First-principles data

* BiCdCs (space group P4/nmm): DFT-PBEsol bulk elastic modulus 16 GPa
* Pt$_{3}$Ba (space group R-3m), uniaxially strained by -3% along [11-20]: DFT-HSE06 electronic density of states near the Fermi level (within about 0.2 eV) 0.323 states/eV per atom, mean carrier speed at the Fermi energy 7.657 10⁵ m/s, E$_{strained}$ − E$_{unstrained}$ 19.56 meV atom⁻¹, uniaxial stress (tension positive) -8.388 GPa
* AlRuLa$_{2}$O$_{6}$ (space group R-3): DFT-r2SCAN magnetization M 0.10 Bohr magnetons per atom
* BaSr3Mg2AsP3 (space group Cm): WC (remark: doubtful: it includes the strain energy of another functional's geometry) formation energy per atom -1.05 eV per atom
* V2IrCu (space group P4/mmm): SG4 atomic volume 13.0 Å^3/atom
* InAuCo$_{2}$ (space group P4/mmm): MACE-MPA-0 (machine-learned potential) modulus of rigidity (Hill average) 54.22 GPa, Hill Young's modulus E$_{H}$ 143.7 GPa, C$_{11}$ 199.2 GPa, C$_{12}$ 97.36 GPa, C$_{13}$ 120.7 GPa, C$_{33}$ 157.9 GPa
* δ-WC, (11-20) in-plane biaxial strain of +1.5%: DFT-PBEsol lowest zone-center optical phonon frequency (negative if imaginary) 550.4 cm^-1
* Sn$_{2}$Hg$_{2}$MgSe$_{5}$ (space group R3m): DFT-HSE06 electronic density of states near the Fermi level (within about 0.2 eV) 0.126 states/eV per atom
* Pt$_{4}$VMnMo$_{2}$ (space group Cmmm): N12 magnetization M 0.28 Bohr magnetons per atom
* γ′-Co$_{3}$Ta, (111) in-plane biaxial strain of +2.4%: DFT-PBEsol (remark: without LO-TO splitting) highest phonon wavenumber at q = 0 (without LO–TO splitting) 265 cm^-1
* InRuSr$_{2}$O$_{6}$ (space group Fm-3m): DFT-r2SCAN (remark: not the ground state) lowest zone-center optical phonon frequency (negative if imaginary) -168.8 cm^-1
* In$_{4}$TeSe$_{2}$S (space group Cm), (100) in-plane biaxial strain of -1.5%: r²SCAN+D3(BJ) (remark: without LO-TO splitting) highest phonon wavenumber at q = 0 (without LO–TO splitting) 278 cm^-1
* RbMgH2F (space group P4/mmm): DFT-PBEsol (remark: without LO-TO splitting) highest phonon wavenumber at q = 0 (without LO–TO splitting) 1093 cm^-1
* Zn$_{2}$MgO$_{3}$ (space group I-4m2): TM theoretical energy gap 1.34 eV; vs measured: Zn2MgO3 (alloy, P63mc): band gap = 3.99 eV (film, optical transmission)
* PdSiGe (space group Pmn2$_{1}$): DFT-r2SCAN lowest zone-center optical phonon frequency (negative if imaginary) 63.07 cm^-1
* Na2Sn2O5 (space group C2/m): DFT-HSE06 theoretical direct gap E$_{g}$,dir 2.826 eV
* MnP-type WP (space group Pnma), +2% biaxial strain in the (010) plane: DFT-r2SCAN (remark: without LO-TO splitting) highest phonon wavenumber at q = 0 (without LO–TO splitting) 402 cm^-1
* Ga$_{2}$Co$_{2}$LaB (space group P4/mmm), sheared by +2.25% between the [100] and [001] axes: DFT-r2SCAN nearest-neighbor distance averaged over all atoms 2.283 Å, distance from cobalt to the closest atom in its first coordination shell 2.004 Å, longest Co bond length in the first coordination shell 2.004 Å
* SnGeBi$_{2}$S$_{5}$ (space group R3m): rVV10 (remark: doubtful) unit cell dimension c 50.07 Å
* VCdInBr$_{6}$ (space group P312): optB86b-vdW (remark: doubtful: it includes the strain energy of another functional's geometry) formation energy per atom -1.05 eV per atom
* GaTaSeCl$_{4}$ (space group C2): DFT-HSE06 theoretical direct gap E$_{g}$,dir 2.871 eV
* In$_{2}$MgSeSTe$_{2}$ (space group P1): DFT-r2SCAN formation energy per atom -0.79 eV per atom
* AlGaSc$_{2}$N$_{4}$ (space group I-4), (001) in-plane biaxial strain of +1.6%: DFT-r2SCAN atomic volume 12.7 Å^3/atom
* ZnHg$_{2}$Mg$_{2}$Te$_{5}$ (space group R3m): DFT-PBEsol (remark: doubtful) orientation-averaged phonon thermal conductivity at 300 K 1.705 W/m·K, lattice thermal conductivity perpendicular to the c axis at 300 K 2.036 W/m·K, phonon thermal conductivity along the c-axis at 300 K 1.041 W/m·K, isotopically pure lattice thermal conductivity κ$_{pure}$ at 300 K, averaged over x, y and z 1.720 W/m·K
* Ag$_{2}$BeI$_{2}$Br$_{2}$ (space group Fmm2): DFT-r2SCAN (remark: doubtful) directionally averaged hole effective mass (harmonic mean) 1.078 mₑ
* CrTa$_{5}$ (space group C2/m): PET-OMat-S (machine-learned potential) bulk elastic modulus 193 GPa
* W$_{2}$GaAlY$_{2}$O$_{12}$ (space group P-3): DFT-PBEsol lowest zone-center optical phonon frequency (negative if imaginary) 120.1 cm^-1, average ε$_{∞}$ 4.802, directionally averaged long-wavelength refractive index 2.191, linear birefringence (e-ray index minus o-ray index) -0.063
* Zn$_{2}$SrCs$_{2}$S$_{4}$ (space group C2/m): DFT-PBEsol Debye temperature derived from elastic moduli 226.4 K
* Zn$_{6}$MgTe$_{7}$ (space group R3m): DFT-r2SCAN formation energy per atom -0.63 eV per atom
* Ta$_{2}$Si$_{3}$C$_{5}$ (space group P3m1), uniaxially strained by -0.75% along [0001]: rSCAN electronic density of states near the Fermi level (within about 0.2 eV) 0.275 states/eV per atom
* rock-salt ScS (space group Fm-3m), uniaxial ε_[001] = -2.25%, ε$_{⊥}$ = 0: optB86b-vdW (remark: without LO-TO splitting) highest phonon wavenumber at q = 0 (without LO–TO splitting) 368 cm^-1
* ZnMgO$_{2}$ (space group R-3m): DFT-r2SCAN theoretical energy gap 3.36 eV; vs measured: Mg0.5Zn0.5O (alloy): band gap = 4.5 eV (film, metastable solid solution)